Q: What does DFT (PBEsol) give for an atomically thin sheet of In2SSeTe?
A: The computed electronic band gap is 0.00 eV.

Q: What does DFT (PBEsol) give for ordered Rb0.5Cs0.5Au3S2 (space group Cm)?
A: The computed electronic band gap is 1.36 eV.

Q: What does hybrid DFT (HSE06) give for YCd4SbO4 (space group P4/mmm) (at p = 5 GPa)?
A: The computed electronic band gap is 0.93 eV.

In experiments on unstrained Ti3C2Ge (MAX phase, P63/mmc), the band gap is 0 eV (a metal, no gap).
Q: What does DFT (PBEsol) give for Ti3C2Ge MAX phase (-3% uniaxial deformation along [1-100], cell otherwise fixed)?
A: The computed electronic band gap is 0.00 eV.

Task: estimate the WC result for LaPd (space group Cmcm).
Answer: computed electronic band gap 0.00 eV

In the lab, MoSSe (P3m1) shows an optical gap of 1.78 eV (film, 1 layer, 0 K, photoluminescence of the neutral exciton).
Q: What does DFT-LDA give for MoSSe (space group P3m1)?
A: The computed electronic band gap is 0.48 eV.

Q: What does DFT-LDA give for Ti2PtNiSi4 (space group Pm) (-1% equibiaxial strain in (001))?
A: The computed electronic band gap is 0.00 eV.

Task: estimate the DFT (r2SCAN) result for ordered Hf0.5Zr0.5 (space group P-6m2) (-1% equibiaxial strain in (0001)).
Answer: computed electronic band gap 0.00 eV